At the r2SCAN with independent particles and HSE06's gap level, Ag2MgO4 [I41/a] shows a polarization anisotropy of the absorption onset of 0.05 eV, an IPA optical dielectric constant of 7.82, a maximum theoretical power conversion efficiency (PCE) of a solar absorber layer 500 nm thick of 10.5 % and a linear absorption coefficient at a wavelength of 589 nm of 0.00 per μm.

At the r2SCAN with independent particles and HSE06's gap level, BaGeO2 [Cmcm] (gap: HSE06, wavelength: 589, thickness: 500) shows a polarization anisotropy of the absorption onset of 2.85 eV, a maximum theoretical power conversion efficiency (PCE) of a solar absorber layer 500 nm thick of 32.6 % and an IPA optical dielectric constant of 5.84.

According to r2SCAN+U with independent particles and r2SCAN+U's gap, YCuO3 [Pnma] has a polarization anisotropy of the absorption onset of 0.18 eV, an IPA optical dielectric constant of 9.27, a linear absorption coefficient at a wavelength of 589 nm of 26.22 per μm and a maximum theoretical power conversion efficiency (PCE) of a solar absorber layer 50 nm thick of 10.6 %.

According to r2SCAN with independent particles and G0W0's gap, ThMo6S8 [R-3] (gap: G0W0, wavelength: 589, thickness: 100) has a polarization anisotropy of the absorption onset of 0.00 eV, a linear absorption coefficient at a wavelength of 589 nm of 37.79 per μm, a maximum theoretical power conversion efficiency (PCE) of a solar absorber layer 100 nm thick of 24.8 % and an IPA optical dielectric constant of 16.21.

At the r2SCAN+U with independent particles and r2SCAN+U's gap level, Ba2CuO3 [Cmcm] shows a polarization anisotropy of the absorption onset of 1.48 eV, an IPA optical dielectric constant of 5.95 and a linear absorption coefficient at a wavelength of 589 nm of 25.04 per μm.

According to r2SCAN+U with independent particles and r2SCAN+U's gap, AlCr6Rh3O24 [R3] has a polarization anisotropy of the absorption onset of 0.00 eV, an IPA optical dielectric constant of 8.09, a linear absorption coefficient at a wavelength of 589 nm of 33.47 per μm and a maximum theoretical power conversion efficiency (PCE) of a solar absorber layer 30 nm thick of 18.7 %.

According to r2SCAN+rVV10 with independent particles and HSE06's gap, BaIn2O4 [P2_1/c] has a polarization anisotropy of the absorption onset of 0.22 eV, an IPA optical dielectric constant of 4.05, a maximum theoretical power conversion efficiency (PCE) of a solar absorber layer 500 nm thick of 2.7 % and a linear absorption coefficient at a wavelength of 589 nm of 0.00 per μm.

At the r2SCAN+rVV10 with independent particles and G0W0's gap level, lithium indium telluride (LiInTe2) [Pmc2_1] (gap: G0W0, wavelength: 589, thickness: 500) shows a polarization anisotropy of the absorption onset of 0.17 eV, a linear absorption coefficient at a wavelength of 589 nm of 0.00 per μm, a maximum theoretical power conversion efficiency (PCE) of a solar absorber layer 500 nm thick of 14.9 % and an IPA optical dielectric constant of 6.10.

According to r2SCAN+rVV10 with independent particles and HSE06's gap, potassium ditelluride (K2Te2) [Pbam] has a polarization anisotropy of the absorption onset of 1.33 eV, an IPA optical dielectric constant of 6.79, a maximum theoretical power conversion efficiency (PCE) of a solar absorber layer 500 nm thick of 14.9 % and a linear absorption coefficient at a wavelength of 589 nm of 12.14 per μm.

Measurements on GeS (Pnma) find an electronic permittivity of 14.8 (along c). According to r2SCAN+D4 with independent particles and HSE06's gap, GeS [Cmcm] has a polarization anisotropy of the absorption onset of 1.97 eV, a maximum theoretical power conversion efficiency (PCE) of a solar absorber layer 500 nm thick of 18.4 % and an IPA optical dielectric constant of 10.63.

According to r2SCAN+rVV10 with independent particles and HSE06's gap, NbOF [P6_3mc] has a polarization anisotropy of the absorption onset of 1.31 eV, an IPA optical dielectric constant of 8.35, a maximum theoretical power conversion efficiency (PCE) of a solar absorber layer 500 nm thick of 24.9 % and a linear absorption coefficient at a wavelength of 589 nm of 24.73 per μm.

According to r2SCAN+rVV10 with independent particles and HSE06's gap, W15Te6Se10S14 [P-6] (gap: HSE06, wavelength: 589, thickness: 500) has a polarization anisotropy of the absorption onset of 1.34 eV, a linear absorption coefficient at a wavelength of 589 nm of 3.89 per μm, a maximum theoretical power conversion efficiency (PCE) of a solar absorber layer 500 nm thick of 26.3 % and an IPA optical dielectric constant of 11.97.

At the r2SCAN with independent particles and HSE06's gap level, NaLuO2 [R-3m] (gap: HSE06, wavelength: 589, thickness: 500) shows a polarization anisotropy of the absorption onset of 0.12 eV, a linear absorption coefficient at a wavelength of 589 nm of 0.00 per μm, a maximum theoretical power conversion efficiency (PCE) of a solar absorber layer 500 nm thick of 0.0 %, an IPA optical dielectric constant of 3.34 and a νd of 43.7.

According to r2SCAN+rVV10 with independent particles and HSE06's gap, Zn4Sn2SeS3Cl8 [P2/c] has a polarization anisotropy of the absorption onset of 1.26 eV, an IPA optical dielectric constant of 4.08, a maximum theoretical power conversion efficiency (PCE) of a solar absorber layer 500 nm thick of 6.7 % and a linear absorption coefficient at a wavelength of 589 nm of 0.00 per μm.

At the r2SCAN with independent particles and HSE06's gap level, Rb2HfO3 [P2_1] (gap: HSE06, wavelength: 470, thickness: 500) shows a polarization anisotropy of the absorption onset of 0.26 eV, a linear absorption coefficient at a wavelength of 470 nm of 0.00 per μm, a maximum theoretical power conversion efficiency (PCE) of a solar absorber layer 500 nm thick of 0.0 %, an IPA optical dielectric constant of 2.83 and a νd of 44.6.

In experiments on GaSe (P63/mmc), the electronic permittivity is 5.76 (hexagonal, along c). At the r2SCAN with independent particles and HSE06's gap level, beta-gallium selenide [P6_3/mmc] shows a polarization anisotropy of the absorption onset of 1.39 eV, an IPA optical dielectric constant of 7.45, a maximum theoretical power conversion efficiency (PCE) of a solar absorber layer 500 nm thick of 18.2 % and a linear absorption coefficient at a wavelength of 589 nm of 1.10 per μm.